DFT results

| Compound | Symmetry | System | measured | Method | V/N [Å^3/atom] |
|---|---|---|---|---|---|
| CuBi | No. 51 | - | - | r2SCAN+rVV10 | 21.7 |
| ordered CdSb0.5As0.5 | No. 29 | - | - | r2SCAN+rVV10 | 26.1 |
| Be2ThGeN4 | No. 121 | - | - | DFT-r2SCAN | 10.9 |
| WRuB4 | No. 187 | - | - | DFT-r2SCAN | 9.2 |
| Pt5Al2O4 | No. 160 | - | - | DFT-r2SCAN | 11.9 |
| half-Heusler LiInSi | - | - | - | r2SCAN+rVV10 | 20.0 |
| Be6B2S | Immm | - | - | DFT-r2SCAN | 9.1 |
| FeO | No. 119 | - | FeO (R-3m): volume = 10.07 Å³/atom (8 K, diffraction) | r2SCAN+U | 12.0 |
| NbAsO4 | Pna21 | - | - | DFT-r2SCAN | 13.4 |
| Sc6Ni18Ge11 | No. 71 | - | - | DFT-r2SCAN | 13.1 |
| Sc2NbC2Se | No. 164 | - | - | DFT-r2SCAN | 14.2 |
| ordered GaTiTa0.75Nb0.25O6 | No. 6 | - | - | r2SCAN+rVV10 | 10.7 |
| ScTiTe | No. 62 | - | - | r2SCAN+rVV10 | 20.4 |
| zircon LuVO4 | - | - | volume = 12.80 Å³/atom (298 K, diffraction) | r2SCAN+U | 12.8 |
| BaPdSi3 | No. 107 | - | - | DFT-r2SCAN | 19.9 |
| Tl2Pd3PtSe6 | No. 166 | - | - | DFT-r2SCAN | 24.3 |
| Ru2SiS4 | No. 227 | - | - | DFT-r2SCAN | 16.9 |
| Ti4N3 | No. 12 | - | - | DFT-r2SCAN | 10.8 |
| Rb3Cu5O4 | P21/c | - | - | r2SCAN+U | 20.7 |
| LaSbSiO6 | No. 14 | - | - | DFT-HSE06 | 13.7 |
| Cs3CuSiTe4 | P21/c | - | - | DFT-r2SCAN | 42.8 |
| Li3CuZn2Ge2 | No. 115 | - | - | DFT-r2SCAN | 13.9 |
| Li6BP(PO4)2 | No. 6 | - | - | r2SCAN+rVV10 | 10.8 |
| (SF3)(BF4) | No. 144 | - | (SF3)(BF4) (Pnma): volume = 13.77 Å³/atom (diffraction) | HSE06+D3 | 15.7 |
| PtSn3Se4S4 | No. 164 | - | - | r2SCAN+rVV10 | 23.6 |
| CdTe2 | No. 9 | - | - | r2SCAN+rVV10 | 34.9 |
| ThMgSbN | No. 129 | - | - | DFT-r2SCAN | 22.5 |
| chalcopyrite ZnSnAs2 | - | no spin | ZnSnAs2 (I-42d): volume = 25.04 Å³/atom (diffraction) | r2SCAN+rVV10 | 25.0 |
| Hf14Zr2C9 | No. 166 | - | - | DFT-r2SCAN | 15.9 |
| NaBiSb | P-6m2 | - | - | r2SCAN+rVV10 | 28.9 |
| Li19Cu2Zn3Si8 | No. 81 | - | - | DFT-r2SCAN | 13.5 |
| K3PtIn | P-6m2 | - | - | DFT-r2SCAN | 47.5 |